DFT results

HSE06+D3 gives kesterite copper zinc germanium sulfide (I-4) an average volume per atom of 18.1 Å³ per atom.
r2SCAN gives N5 Y1 Zr4 (Immm) an average volume per atom of 12.5 Å³ per atom.
r2SCAN gives Ag1 Bi3 Pd12 (P4/mmm) an average volume per atom of 16.8 Å³ per atom.
r²SCAN+U predicts that Mn2 O8 Sn3 (C2/m) has an average volume per atom of 13.0 Å³ per atom.
Measurements on Al1 Na1 Se2 (C2/c) find a volume of 24.88 Å³/atom (diffraction). HSE06 gives Al1 Na1 Se2 (I4/mcm) an average volume per atom of 23.1 Å³ per atom.
r2SCAN predicts that In3 O2 Ti9 (C2/m) has an average volume per atom of 15.7 Å³ per atom.
Measurements on Cu2 Ge1 S4 Sr1 (P32) find a volume of 20.81 Å³/atom (diffraction). r2SCAN predicts that Cu2 Ge1 S4 Sr1 (I-42m) has an average volume per atom of 20.4 Å³ per atom.
r2SCAN predicts that Pt32N (Pm-3m) (no spin) has an average volume per atom of 15.1 Å³ per atom.
r²SCAN+rVV10 predicts that Na2AuSb2 (C2/m) has an average volume per atom of 25.8 Å³ per atom.
r2SCAN gives zinc blende beryllium sulfide (F-43m) an average volume per atom of 14.5 Å³ per atom.
r2SCAN predicts that Ho3ScO6 (R-3) has an average volume per atom of 13.9 Å³ per atom.
r2SCAN predicts that Bi2 K1 O6 Sr1 (I-42m) has an average volume per atom of 15.0 Å³ per atom.